Cs2SnPbCl3Br3 (Pm), at 3 GPa by PBE+D3(BJ) -> hole effective mass (harmonic mean over directions) 0.194 m0
Heusler SnRh2Cu (Fm-3m, no. 225) by MACE-MPA-0 (machine-learned potential) -> ΔE_f -0.36 eV atom⁻¹
hexagonal diamond Si (P63/mmc), +1.2% biaxial strain in the (0001) plane by SevenNet-0 (machine-learned potential) -> energy difference ΔE with respect to the unstrained lattice 3.303 meV atom⁻¹, average in-plane normal stress (+ tensile, − compressive) 2.102 GPa
AlInSc2N4 (P2/m, no. 10) by PBE -> V/N 11.2 Å³/atom
Mo2WTaP4 (Pmm2, no. 25), biaxial ε_∥ = -0.8%, (001) plane by RPBE -> V/N 15.0 Å³/atom
ordered Si0.5Ge0.5 (Ama2, no. 40), +2% uniaxial deformation along [010], cell otherwise fixed by Tersoff (force field) -> lowest zone-center optical phonon frequency (negative if imaginary) 125.1 1/cm
ZnGeN2 (R3m) by PET-MAD-S 1.6+D3(BJ) (machine-learned potential) -> V/N 11.4 Å³/atom; vs observed: ZnGeN2 (Pna21): volume 11.40 Å³/atom (diffraction)
Sn2ZnCdO6 (R3, no. 146) by HSE06+D3(BJ) -> calculated energy band gap 2.76 eV
FeLiP (P4/nmm, no. 129), +1.5% axial strain in the [110] direction by PBEsol -> V/N 13.2 Å³/atom
AgNiPBr (R3m) by WC -> D(E) averaged from about 0.2 eV below to about 0.2 eV above E_F 0.623 states/eV per atom, mean Fermi velocity ⟨v_F⟩ 2.761 10⁵ m/s
Janus SnSSe by LDA -> calculated energy band gap 0.53 eV; vs observed: SnSSe (alloy, P-3m1): band gap 1.59 eV (nanostructure, diffuse reflectance)
CrB4 (Immm, no. 71), biaxial ε_∥ = +3%, (010) plane by PBEsol -> lattice parameter a 2.915 Å, b-axis length 4.670 Å, lattice parameter c 5.631 Å, ρ 4.126 g/cm³, mean nearest-neighbour distance 1.849 Å, shortest center-to-vertex distance in the B coordination polyhedron 1.777 Å; vs observed: CrB4 (Immm): a = 2.872, b = 4.748, c = 5.486 Å (293 K, diffraction, on the paper's own axes); unstrained CrB4 (orthorhombic, Pnnm): density 4.25 g/cm³